First-principles data

2H-carborundum, under uniaxial strain of -1% in the [0001] direction; HSE06@PBE; calculated band-gap energy: 3.26 eV; vs experiment: unstrained SiC (2H, P63mc): band gap = 3.33 eV
trigonal Mo2SSeTe2 [#156]; GGA-PBEsol; calculated band-gap energy: 0.23 eV
tetragonal Ag5FBr4 [#139]; r2SCAN+D3(BJ); calculated band-gap energy: 0.54 eV
rhombohedral InGa3B4O12 [#155], -2.4% biaxial (0001) strain at constant perpendicular cell length; GGA-PBE; calculated band-gap energy: 2.71 eV
cubic LiCa2ReO6 [#225]; HSE06@PBE; calculated band-gap energy: 3.31 eV
monoclinic GeSi2O6 [#5]; GGA-PBE; calculated band-gap energy: 4.42 eV
monoclinic AlAg [#12]; optB88-vdW; calculated band-gap energy: 0.00 eV
trigonal ordered MoS0.8Se1.2 [#164]; HSE06 hybrid DFT; calculated band-gap energy: 0.00 eV
BiSbTe3, two-dimensional (2D) nanosheet; PBEsol+D3; calculated band-gap energy: 0.74 eV
orthorhombic GaBPSb [#25]; GGA-PBEsol; calculated band-gap energy: 0.00 eV
NiWO4 [P2/c], spins ferromagnetic; HSE06 hybrid DFT; calculated band-gap energy: 3.22 eV; vs experiment: NiWO4 (P2/c): optical gap = 3.0 eV (from a Tauc plot that assumes an indirect gap, at room temperature, by optical absorption, on a platelet of compacted powder)
trigonal Al3P2As [#156]; PBE0; calculated band-gap energy: 2.77 eV